{"formula": "MoSeTe", "sg": "P-6m2, hexagonal", "xc": "rev-vdW-DF2", "wavenumber of the lowest-lying optical phonon at the Brillouin zone centre (negative if imaginary) [1/cm]": 26.54}
{"formula": "Pb3Eu", "sg": "Pm-3m, cubic", "xc": "GGA-PBEsol", "remark": "not the ground state", "volume [Å^3/atom]": 28.5, "experimental value": "volume = 29.74 Å³/atom (diffraction)"}
{"formula": "CaTi2O4-type Al2MgO4", "xc": "MACE-MPA-0 (machine-learned potential)", "volume [Å^3/atom]": 8.8, "experimental value": "Al2MgO4 (Fd-3m): volume = 9.42 Å³/atom (diffraction)"}
{"formula": "MnCoF4", "sg": "Cmm2", "xc": "GGA-PBE", "remark": "doubtful", "hole eff. mass (directional harmonic avg.) [m_0]": 6.269}
{"formula": "Ga3PSb2", "sg": "Imm2", "case": "-3.6% biaxial strain in the (010) plane", "xc": "GGA-PBEsol", "wavenumber of the lowest-lying optical phonon at the Brillouin zone centre (negative if imaginary) [1/cm]": 50.52}
{"formula": "Sn2GeSi5", "sg": "P-42m, tetragonal", "xc": "SevenNet-0 (machine-learned potential)", "ΔEf [eV/atom]": 0.10}
{"formula": "WVN2", "sg": "P4/mmm, tetragonal", "xc": "SevenNet-l3i5 (machine-learned potential)", "ΔEf [eV/atom]": -0.45}
{"formula": "MnTlCs2H6", "sg": "Fm-3m, cubic", "xc": "MS2", "density of states within about 0.2 eV of the Fermi energy [states/eV per atom]": 0.128, "spin polarization P close to the Fermi level [%]": 98.67, "largest single-site spin moment (m_max) [μB]": 3.397}
{"formula": "IrCu6Al", "sg": "R-3m", "xc": "r²SCAN", "a [Å]": 4.092, "c-axis length [Å]": 20.21, "density ρ [g/cc]": 10.21, "mean nearest-neighbour distance [Å]": 2.484, "shortest Ir–neighbor distance in the first coordination shell [Å]": 2.530, "longest Ir–neighbour distance in the first coordination sphere [Å]": 2.880}
{"formula": "β-Zn2P2O7", "sg": "C2/m", "xc": "GGA-PBE", "density ρ [g/cc]": 4.099, "mean nearest-neighbour distance [Å]": 1.634, "a [Å]": 6.686, "lattice constant b [Å]": 8.379, "c-axis length [Å]": 4.570, "conventional-cell β [deg]": 105.4, "experimental value": "Zn2P2O7 (α, C2/c): density = 4.13 g/cm³ (single crystal, X-ray density, X-ray diffraction)"}
{"formula": "Bi2GaIn", "sg": "R-3m, rhombohedral", "xc": "PET-MAD-S 1.6 (machine-learned potential)", "elastic stiffness coefficient c44 [GPa]": 29.07, "ν_VRH": 0.341, "polycrystalline longitudinal sound velocity [km s⁻¹]": 2.754, "isotropic aggregate VS [km s⁻¹]": 1.354, "Debye temperature derived from elastic moduli [K]": 148.4}
{"formula": "PbZnSSe", "sg": "P3m1", "case": "+3% uniaxial strain along [0001]", "xc": "LDA", "wavenumber of the lowest-lying optical phonon at the Brillouin zone centre (negative if imaginary) [1/cm]": 13.26}